* BAl3As4 [No. 38], substitutional Si on the B site, site fraction 1/4: DFT (PBEsol) unit cell dimension a 3.915 Å, unit-cell edge length b 7.804 Å, cell length c 11.00 Å, mean distance between the dopant and its 4 nearest neighbours 2.482 Å, volume change per atom 2.464 %
* ordered Ge0.5Si0.5O2 [No. 4]: SevenNet-0 (machine-learned potential) cell volume per atom 15.5 A^3/atom
* Ti, slab model of the (0001) surface, t ≈ 9 Å, outermost Ti atoms replaced with Ag: DFT (PBE) density of states within about 0.2 eV of the Fermi energy 1.072 states/eV per atom
* Ga10AlInP10As2 [P1], neutral P interstitial, 24-atom cell, from the pure elements: DFT (PBEsol) (remark: doubtful) defect formation enthalpy ΔHf 2.40 eV
* Ba2Bi3 [Immm], (010) surface, 7.8 Å film: revPBE+D3(BJ) density of states within about 0.2 eV of the Fermi energy 0.967 states/eV per atom
* Ir2Pd3(001) slab [No. 71], d_slab = 6.8 Å: vdW-DF-cx calculated electronic band gap 0.00 eV
* ordered NiGe0.25Si0.75 [No. 6], neutral interstitial C, 32-site supercell: DFT (PBEsol) density of states within about 0.4 eV of the Fermi energy 0.342 states/eV per atom
* 1T-TiSe2 [No. 164]: MACE-MPA-0 (machine-learned potential) (remark: doubtful: it includes the strain energy of another functional's geometry) formation energy per atom -1.11 eV per atom
* TiMoPt2Ni2(010) slab [No. 8], d_slab = 4.1 Å: DFT (PBEsol) specific surface energy 2.65 J/m²
* SnSSe, sheet: HSE06 hybrid DFT (remark: doubtful) ionization potential (IP) 6.53 eV
* wurtzite GaAs [No. 186], substitutional Sn on the Ga site, site fraction 1/24: DFT-LDA (remark: doubtful) energy of substitution 1.19 eV
* Ga3ScAl2N6(10-10) slab [No. 157], d_slab = 9.8 Å: DFT (PBEsol) (remark: doubtful: it includes the strain energy of another functional's geometry) specific surface energy 2.09 J/m²
* Cu: DFT (PBEsol) Poisson's ratio (Voigt–Reuss–Hill average) 0.340, longitudinal sound speed in the polycrystalline material 5.163 km/s, aggregate shear-wave velocity VS 2.543 km/s, Debye characteristic temperature from elastic data 378.6 K; vs expt.: Poisson's ratio = 0.35 (fcc), longitudinal speed of sound = 4.7 km/s (polycrystal, 293 K), transverse speed of sound = 2325 m/s (fcc), Debye temperature = 343 K (compiled low-temperature limit)
* ordered Hg0.5Zn0.5Te0.5Se0.5 [No. 156]: DFT (PBE) (remark: doubtful) isotropic shear modulus μ (Hill approximation) 14.39 GPa, E_VRH 38.59 GPa, C11 55.49 GPa, C12 33.37 GPa, C13 26.81 GPa, C33 82.28 GPa
* IrCo2Ag [Pmmm]: DFT (PBEsol) lowest optical phonon frequency at Γ (imaginary shown as negative) 95.93 1/cm
* HgGa2Te4 [No. 121]: DFT (PBEsol) formation energy per atom -0.26 eV per atom
* FeNiB2 [P21/m], (010) surface, 9.0 Å film: DFT (PBE) (remark: doubtful) density of states within about 0.2 eV of the Fermi energy 0.443 states/eV per atom
* WAlBi(100) slab [No. 107], d_slab = 5.3 Å: DFT (PBE) calculated electronic band gap 0.00 eV
* D024 HfPd3, neutral Hf vacancy (site 1 of 2), 32-site supercell: DFT (PBEsol) density of states within about 0.4 eV of the Fermi energy 0.481 states/eV per atom
* Pb3Sn(0001) slab [No. 194], d_slab = 5.6 Å: DFT (PBEsol) (remark: doubtful) density of states within about 0.2 eV of the Fermi energy 0.596 states/eV per atom
* Mg2Be4P3N(010) slab [No. 8], d_slab = 7.0 Å: HSE06@PBE calculated direct band gap 2.279 eV
* In2Ga4PSb5 [Pm], Cd substituting for In (next to 4 Sb), 1 in 4: SevenNet-0 (machine-learned potential) energy of substitution 0.06 eV
* ordered In0.5Ga0.25Al0.25Sb [No. 6]: DFT (PBEsol) unit cell dimension a 6.307 Å, unit-cell edge length b 4.476 Å, cell length c 8.963 Å
* LaNiC2, (010) film, about 9 Å thick (on the ordered crystal's own axes): r2SCAN meta-GGA vacuum work function 3.30 eV
* ordered Hf0.5Zr0.5O2(100) slab [No. 59], d_slab = 7.2 Å: rev-vdW-DF2 calculated electronic band gap 3.54 eV
* rock-salt ThN [Fm-3m], (001) surface, 7.7 Å film: r2SCAN meta-GGA specific surface energy 1.30 J/m²
* beta-Si3N4 [P63/m], (0001) surface, 7.3 Å film: HSE06@PBE ionization potential (IP) 6.70 eV
* HfGeO4(100) slab [No. 65], d_slab = 12.9 Å: PBE0@PBE ionization potential (IP) 9.57 eV
* WSi2, slab model of the (001) surface, roughly 12 angstroms thick: PBE+SOC vacuum work function 4.53 eV
* ordered Mg0.25Cd0.25Zn0.5S(11-20) slab [No. 156], d_slab = 3.9 Å: PET-OMat-S (machine-learned potential) specific surface energy 0.31 J/m²
* Ge4Si [P-1], neutral H interstitial, 30-atom cell: DFT (PBE) largest displacement of a host atom 0.480 Å
* SrAlGeH [P3m1], neutral Al vacancy, 36-atom cell, from the pure elements: SevenNet-l3i5+D3(BJ) (machine-learned potential) defect formation enthalpy ΔHf 1.04 eV